1. CdS (P6₃mc), on the lattice of CdSe: PET-MAD-S 1.6 (machine-learned potential) shear modulus (VRH average) 19.58 GPa, Hill-averaged Young's modulus 48.51 GPa, stiffness matrix element C11 60.32 GPa, stiffness matrix element C12 20.06 GPa, stiffness matrix element C13 14.42 GPa, stiffness matrix element C33 60.29 GPa [observed: unstrained CdS (P63mc): C11 90.7 GPa, C12 53.34 GPa; unstrained CdS (hexagonal, P63mc): shear modulus 15 GPa (polycrystal, 293 K), Young's modulus 42 GPa (293 K, polycrystal average from single-crystal data); unstrained CdS (wurtzite, P63mc): C13 46.3 GPa, C33 91.8 GPa]
2. ScSbGe₂Te₂ (P4mm): PET-OMat-S (machine-learned potential) softest optical mode frequency at q = 0 (negative if unstable) -35.12 cm-1